First-principles data

crystal & symmetry & case & measured & theory & remark & result \\
\hline
In4AlAs3Sb2 & Imm2 & - & - & r²SCAN & - & E$_f$ -0.33 eV/atom \\
Mg$_2$Cd$_2$Se$_3$Te & Pm, no. 6 & - & - & GGA-PBEsol & - & volume 28.6 Å³/atom \\
molybdenum mononitride & P6$_3$/mmc, no. 194 & - & MoN (P63mc): volume = 10.01 Å³/atom (diffraction) & LDA & - & volume 9.6 Å³/atom \\
ordered Sc$_{0.5}$Al$_{0.5}$N & I4$_1$/amd, no. 141 & at 4 GPa & - & r²SCAN & without LO-TO splitting & highest optical phonon frequency at Γ 666 cm^-1 \\
GaAlNP & R3m, no. 160 & at 2 GPa & - & r²SCAN & - & a 3.497 Å; unit-cell parameter c 17.28 Å; density ρ 3.857 g/cc; mean nearest-neighbour (NN) spacing 2.024 Å; shortest N nearest-neighbour distance 1.871 Å; distance from nitrogen to the furthest atom in its first coordination sphere 2.103 Å \\
CuAgIn$_2$S$_2$Se$_2$ & P1, no. 1 & - & - & MACE-MPA-0 (machine-learned potential) & - & frequency of the lowest Γ-point optical mode (negative values denote imaginary frequencies) 43.89 cm^-1 \\
GaAlSSe$_2$ & Cc, no. 9 & - & - & r²SCAN & - & direction-averaged hole mass m$_h$ (harmonic mean) 0.626 mₑ \\
Mg$_3$Zr$_2$ & R$\bar{3}$m, no. 166 & +3% biaxial strain in the (0001) plane & - & HISS & - & frequency of the lowest Γ-point optical mode (negative values denote imaginary frequencies) 66.76 cm^-1 \\
AlSb$_3$Nb$_4$O$_{16}$ & P1, no. 1 & - & - & GGA-PBEsol & doubtful: the cell isn't fully relaxed & E$_f$ -2.27 eV/atom \\
ordered GeS$_{1.75}$Te$_{0.25}$ & Pm, no. 6 & - & - & rVV10 & without LO-TO splitting & highest optical phonon frequency at Γ 361 cm^-1 \\
BaMoN$_2$ & P4/nmm, no. 129 & on the lattice of BaSnN2 & - & GGA-PBEsol & - & density of states within about 0.2 eV of the Fermi energy 0.883 states/eV per atom \\
Ru5Ni & P4/mmm & - & - & PBEsol+DMFT & - & highest long-lived on-site d-electron moment in the paramagnetic (PM) phase 0.171 Bohr magnetons; largest unscreened (instantaneous) d-shell local moment 1.593 Bohr magnetons; mass enhancement factor 1.315 \\